Compound  Symmetry  System  Method  Calculated band gap [eV]  observed
ScInAl2O6  P-3m1  -  GGA-PBEsol  2.97  -
ZnPSe3  R-3  -  GW (G₀W₀@r2SCAN)  2.49  -
InGa3N4  Amm2  -  DD-r2SCANH  2.04  In0.25Ga0.75N (alloy, wurtzite, P63mc): band gap = 2.71 eV (film, spectroscopic ellipsometry)
SrPb2Te3  P-3m1  -  DFT-LDA  1.11  -
Sr2Mn3As2O2  I-4m2  -  SOGGA  0.00  -
NiPtAl2  Fm-3m  on the lattice of NiCuAl2  r²SCAN  0.00  -
In4N3Sb  P3m1  -  HSEsol+SOC  0.00  -
BaScIn2  P4/mmm  -  r²SCAN  0.00  -
Ta3Ru  Fm-3m  -  HSE  0.00  -
LaRuCuB2  I-4m2  -  HSE  0.00  -
LiNbO3-type ZnTiO3  R3c  -  HISS  5.39  ZnTiO3 (R-3): band gap = 3.1 eV
CdSiBi2  I-42d  -1% uniaxial strain along [100]  r²SCAN  0.00  -
GeSnS2Se2  Cm  -  DFT-LDA  0.27  -
CuAlCl4  I-4  -  HSE  4.64  CuAlCl4 (P-42c): optical gap = 4.39 eV (powder, diffuse reflectance)
MgZn3SeTe3  R3m  -  r²SCAN  1.92  -
SrO2  Cmcm  -1% uniaxial strain along [100]  WC  2.64  -